Simulation summary

CaNb2O6 (P-31m) / a learned potential, on a structure that the potential relaxed and DFT didn't / MLIP-relaxed volume (no DFT relaxation) 13.06 Å3/atom / MLIP formation energy (MLIP-relaxed structure, no DFT relaxation) -3.073 eV/atom / energy relative to competing phases from a machine-learning potential, on a geometry optimized with the potential but not with DFT 49 meV atom⁻¹; vs experimental value: CaNb2O6 (Pbcn): volume 12.41 Å³/atom (diffraction), formation enthalpy -2664 kJ/mol (powder, 298.15 K)
AcTe$_3$S (P4/nmm) / r2SCAN+rVV10, from the optical spectrum / ω$_p$,intra 6.42 eV
NbIrB$_3$ (Cmcm) / DFT-r2SCAN / net magnetic moment μ 0.00 μB/atom
CaSiH6 (F-43m) / DFT-HSE06 / computed bandgap 2.79 eV
EuRu$_4$P$_{12}$ (Im$\bar{3}$) / DFT-r2SCAN / mass density 5.87 g/cm³ / decomposition energy (negative if stable) -5 meV atom⁻¹ / energy of cohesion 4.72 eV/atom / D(E$_F$) 0.21 per eV per atom
Zr$_5$Sn$_2$C$_3$ (R$\bar{3}$m) / r2SCAN+rVV10 / net magnetic moment μ 0.00 μB/atom
Rb$_3$Nb(O$_2$)$_4$ (I$\bar{4}$2m) / DFT-r2SCAN / mass density 3.95 g/cm³ / decomposition energy (negative if stable) 79 meV atom⁻¹ / energy of cohesion 4.14 eV/atom
NaW$_2$O$_6$ (P4/mmm) / DFT-r2SCAN / second-highest principal plasma energy divided by the highest 0.98 / mean imaginary relative permittivity ε″ due to interband transitions in the 800–2500 nm range 0.5 / volume-normalized absorption cross-section of a small spherical particle in water, averaged over λ = 700–1350 nm 49.0 μm² per μm³ / volume-normalized absorption cross-section of a small spherical particle in water, averaged over λ = 400–700 nm 3.4 μm² per μm³